Simulation summary

LaSc₄As₅ in I4/m, No. 87 by DFT-r2SCAN -> bulk modulus B0 84 GPa
RbKCuP in P2₁/m, No. 11 by r2SCAN+rVV10 -> bulk modulus B0 26 GPa
LiBaP in P6₃/mmc, No. 194 by r2SCAN+rVV10 -> bulk modulus B0 43 GPa
Mg₁₀Sb₂Te₇ in R3̄m, No. 166 by r2SCAN+rVV10 -> bulk modulus B0 50 GPa
Ni4Si in I4/m by DFT-r2SCAN -> bulk modulus B0 237 GPa
diantimony trisulfide in R3̄m, No. 166 by r2SCAN+D4 -> bulk modulus B0 34 GPa [expt.: Sb2S3 (Pnma): bulk modulus = 27.2 GPa (300 K, synchrotron powder XRD)]
Ga₂Al₂Ge₉SiO₂₆ in P1̄, No. 2 by r2SCAN+rVV10 -> bulk modulus B0 247 GPa
Si₃O₃N₂ in Cc, No. 9 by DFT-r2SCAN -> bulk modulus B0 140 GPa
ordered Mg₀.₅Cd₀.₅Te in P3̄m1, No. 164 by r2SCAN+rVV10 -> bulk modulus B0 54 GPa
ScNi₃ in P6₃/mmc, No. 194 by DFT-r2SCAN -> bulk modulus B0 154 GPa
LiY₉W₄O₂₄ in P1̄, No. 2 by DFT-r2SCAN -> bulk modulus B0 138 GPa
TaV₄S₈ in Cm, No. 8 by DFT-r2SCAN -> bulk modulus B0 46 GPa
ScCo₃C in Pm3̄m, No. 221 by DFT-r2SCAN -> bulk modulus B0 176 GPa
LiAlW₂N₄ in Pnnm, No. 58 by DFT-r2SCAN -> bulk modulus B0 288 GPa
MnIn11W12O48 in Cmmm by r2SCAN+U -> bulk modulus B0 208 GPa
Ta₆Nb₃Hg₃N₄ in P3̄1m, No. 162 by DFT-PBEsol -> bulk modulus B0 207 GPa